- Ti2SiWC4 (No. 8): HSE06 theoretical bandgap 0.00 eV
- Ir2Ni (Pnma), (001) surface, 11.8 Å film: HSE06 theoretical bandgap 0.00 eV
- Ir5Pt (P4/mmm), (110) surface, 7.7 Å film: HSE06 theoretical bandgap 0.00 eV
- InNbO4 (No. 88): DD-r2SCANH theoretical bandgap 4.32 eV
- SrZnO2 (010) (No. 33), 10.8 Å thin film: HISS theoretical bandgap 4.15 eV [experimental value: SrZnO2 (Pnma): band gap = 3.95 eV (nanostructure, optical absorption edge)]
- Cu3Si (111) (No. 221), 10.4 Å thin film: HSE06 theoretical bandgap 0.00 eV
- CuFeSb (11-20) (No. 160), 8.1 Å thin film: SOGGA theoretical bandgap 0.00 eV
- LiAg3Lu4Te8 (No. 164): LDA (remark: doubtful: the result may owe much to the strain of another method's geometry) theoretical bandgap 0.51 eV
- Sc2N, film, in (001) orientation,, ~7 Å thick, outermost Sc replaced by Ga: vdW-DF3-opt1 theoretical bandgap 0.00 eV
- CdHg3ZnSe5 (100) (No. 44), 8.5 Å thin film: HISS theoretical bandgap 1.81 eV
- In2Ga2AlN5 (100) (No. 5), 3.7 Å thin film: PBEsol theoretical bandgap 1.27 eV
- AgZnGaTe3 (Cm), (010) surface, 6.5 Å film: HSE12 theoretical bandgap 2.06 eV
- Sn2PtSe6 (No. 12), free-standing 2D crystal, 1 monolayer: optPBE-vdW theoretical bandgap 1.01 eV
- Sr3Sn2GeF18 (No. 155): RS-DDH theoretical bandgap 11.13 eV
- CrSCl (No. 59), free-standing 2D crystal, 2 ML: r2SCAN theoretical bandgap 0.98 eV
- SrRhBi (010) (No. 11), 4.5 Å thin film: HSEsol theoretical bandgap 0.00 eV
- ScZr5Ru4 (101) (No. 123), 12.7 Å thin film: r2SCAN+rVV10 theoretical bandgap 0.00 eV
- HfZrV2Se8 (No. 12), free-standing 2D crystal, 1 monolayer: rVV10 theoretical bandgap 0.00 eV
- InAlBSb3 (No. 44): r2SCAN+D3(BJ) theoretical bandgap 0.00 eV
- Mo7WCr (No. 42): HISS theoretical bandgap 0.00 eV
- YCuO2 (C2/m): mBEEF theoretical bandgap 3.08 eV [experimental value: YCuO2 (phase not stated): optical gap = 3.5 eV]
- BaCaPt2Ga2 (11-20) (No. 164), 6.6 Å thin film: HSE06 theoretical bandgap 0.00 eV
- NaSO2 (001) (No. 13), 11.5 Å thin film: HSE06 theoretical bandgap 0.00 eV
- Pd6ZnIn5 (010) (No. 12), 20.5 Å thin film: HISS theoretical bandgap 0.00 eV
- Co2Pt2Ni3 (No. 160): r2SCAN theoretical bandgap 0.00 eV
- InAlGa2P2Sb2 (No. 1): HSE06 theoretical bandgap 1.66 eV
- Ca2Pt2In (No. 15): HSE06 theoretical bandgap 0.00 eV
- Cs2AgAuCl2Br4 (No. 139): HSE06 theoretical bandgap 1.57 eV
- Mo3N2 (10-11) (No. 166), 9.8 Å thin film: HSE12s theoretical bandgap 0.00 eV
- InGaAsSb (110) (No. 17), 17.3 Å thin film: HSE12+SOC theoretical bandgap 1.01 eV
- BaSrSnGeN4 (No. 82): SCAN theoretical bandgap 2.19 eV
- Ta3Al (010) (No. 63), 4.7 Å thin film: PBEsol theoretical bandgap 0.00 eV [experimental value: bulk Ta3Al (phase not stated): band gap = 0 eV (metallic, no gap)]